First-principles data

[MS0] Ge1 Mo1 Si1 in Cmmm: density of states within about 0.2 eV of the Fermi level = 0.093 states/eV per atom
[DFT-PBEsol] C1 N4 Ta3 V2 in P-6m2: phonon-limited resistivity at 300 K = 32.0 μΩ cm
[WC] ordered In0.5Ga0.5Ni in P4/mmm: volume = 13.5 Å³/atom
[DFT (LDA)] In2 Ir2 Sr1 in I4/mmm: density of states within about 0.2 eV of the Fermi level = 0.462 states/eV per atom
[DFT-PBEsol] Ag1 Ga2 Y3 in P4/mmm: lowest optical phonon at the zone centre (negative if imaginary) = 73.09 cm⁻¹
[DFT (LDA)] C3BrN in P21/m (remark: doubtful: it relaxed to a cell whose proportions differ from the given one's by over 8%): energy of formation = 0.76 eV/atom
[r2SCAN+D3(BJ)-ATM] 2H-ScCuO2, -3% [1-100] uniaxial strain: calculated smallest direct gap = 2.528 eV; vs expt.: unstrained ScCuO2 (3-layer polytype, R-3m): optical gap 3.88 eV (powder, UV-vis absorption spectra)
[LDA (VWN)] ScCo2Sn in Fm-3m, +3% biaxial strain in the (001) plane: net moment = 0.26 μB/atom; vs expt.: unstrained ScCo2Sn (Fm-3m): saturation moment per atom 0.255 μB (at 4.2 or 5 K)
[DFT-HSE06] Ba1 Si1 Sr1 in Pnma: calculated band gap = 0.38 eV
[DFT-PBEsol] Al2B3As3Sb2 in Imm2, at 8 GPa: density of states within about 0.2 eV of the Fermi level = 0.234 states/eV per atom
[PET-OMAD-S (machine-learned potential)] ordered Si0.5Sn0.5O2 in Cmmm: volume = 9.9 Å³/atom
[DFT-PBEsol] Cs2 F6 K3 Li1 in C2: energy of formation = -2.66 eV/atom
[DFT-r2SCAN] SrTaP2O8 in C2/m, +2% biaxial strain in the (001) plane, other dimensions held: calculated band gap = 0.00 eV
[DFT-HSE06] Cs2SrSe2O8 in R-3m: energy of formation = -1.56 eV/atom
[PBEsol+DMFT] Al3 V2 in P4/m: calculated band gap = 0.00 eV
[DFT-PBEsol] Ag2 H2 O1 S1 in Pmn2_1 (remark: doubtful): static permittivity = 9.6
[TASK] Cd3 Se3 Te1 Zn1 in Cm, 4.5 GPa: calculated smallest direct gap = 1.944 eV
[DFT-PBEsol] Al1 Mo3 Nb2 in Cmmm: volume = 15.9 Å³/atom
[DFT-PBEsol] Mn7 Pd1 in Fm-3m, biaxially strained by -3% in the (001) plane (remark: doubtful): lowest optical phonon at the zone centre (negative if imaginary) = 89.40 cm⁻¹
[LAK] La3 Zn2 in Immm: density of states within about 0.2 eV of the Fermi level = 1.157 states/eV per atom
[DFT-r2SCAN] Al1 Mo2 Ti3 in P4/mmm: phonon-limited resistivity at 300 K = 29.6 μΩ cm
[r2SCANh] scheelite-type CaWO4, 6 GPa: calculated band gap = 5.38 eV
[PET-OMat-S (machine-learned potential)] Pt1 Ti3 Zn2 in P-3m1: bulk modulus = 125 GPa
[DFT-r2SCAN] Mg1 S2 Se4 Sr5 in C2/m: density = 4.139 g/cm³, mean distance to the nearest neighbour = 2.938 Å, lattice constant a = 7.480 Å, lattice constant b = 12.88 Å, lattice constant c = 7.474 Å, β of the conventional cell = 110.2 °